First-principles data

## BiSb3Se4Te2 (Pm), +2.4% biaxial strain in the (001) plane
MACE-MPA-0+D3(BJ) (machine-learned potential) results
ΔE vs. the undeformed cell: 5.990 meV/atom
mean in-plane normal stress in the tension-positive convention: 1.395 GPa

## Sc2GaAlS6 (R3)
DFT-PBEsol results
cell volume per atom: 19.2 Å^3/atom

## perovskite BaZrS3 (Pnma), +3% biaxial strain in the (100) plane, other dimensions held
DFT-r2SCAN results
computed Eg (direct): 1.153 eV
expt.: unstrained BaZrS3 (Pnma): band gap = 1.92 eV (single crystal, 295 K, band-to-band photoluminescence)

## OsSbS (P2_1/c), uniaxial strain ε = +4.5% along [100]
DFT-PBEsol results
remark: doubtful
hole conductivity effective mass (directional harmonic mean): 0.579 m₀
ΔE vs. the undeformed cell: 26.79 meV/atom

## Ba4Bi3 (I-43d), (111) in-plane biaxial strain of +0.75%
DFT-r2SCAN results
unit-cell edge length a: 10.70 angstrom
mass density: 6.384 g/cm^3
mean nearest-neighbour distance: 3.572 angstrom
minimum first-shell distance around Ba: 3.571 angstrom
maximum first-shell bond length around barium: 4.106 angstrom
ε⊥ (normal to the (111) plane): -0.717 %
expt.: unstrained Ba4Bi3 (I-43d): a = 10.55 Å (single crystal, single-crystal X-ray diffraction)

## Cs2AgInCl6 double perovskite (Fm-3m), +4.5% biaxial strain in the (001) plane
DFT-PBEsol results
ΔE vs. the undeformed cell: 12.39 meV/atom
mean in-plane normal stress in the tension-positive convention: 1.305 GPa

## TiCoAgAl (P4mm)
MACE-MPA-0 (machine-learned potential) results
elastic modulus C44: 68.32 GPa
Poisson's ratio (Voigt–Reuss–Hill average): 0.312
longitudinal wave velocity of the polycrystalline aggregate: 5.328 km/s
vt (polycrystal): 2.787 km/s
Debye temperature (elastic): 379.6 K

## ordered Ge0.5Sn0.5O2 (P2_1/c), under biaxial strain of +1.6% in the (001) plane, other dimensions fixed
DFT-PBE results
minimum optical phonon frequency ω_min at the Γ point (imaginary modes negative): 122.5 1/cm

## Fe2Pt3Ni3 (Cmmm)
revTPSS results
average DOS within approximately ±0.2 eV of the Fermi level: 0.733 states/eV per atom
spin polarization ratio near the Fermi energy: -54.44 %
largest local spin magnetic moment μ_spin: 3.180 μ_B

## KLiTa2O6 (R3), (0001) in-plane biaxial strain of +0.75%
DFT-HSE06 results
computed E_gap: 4.22 eV

## Ta2VN3 (P-6), (0001) in-plane biaxial strain of -1.5%
PET-OMat-S (machine-learned potential) results
cell volume per atom: 10.6 Å^3/atom

## Heusler Co2MnSi (Fm-3m)
DFT (LDA) results
remark: without LO-TO splitting
highest-frequency Γ mode without LO–TO splitting: 334 1/cm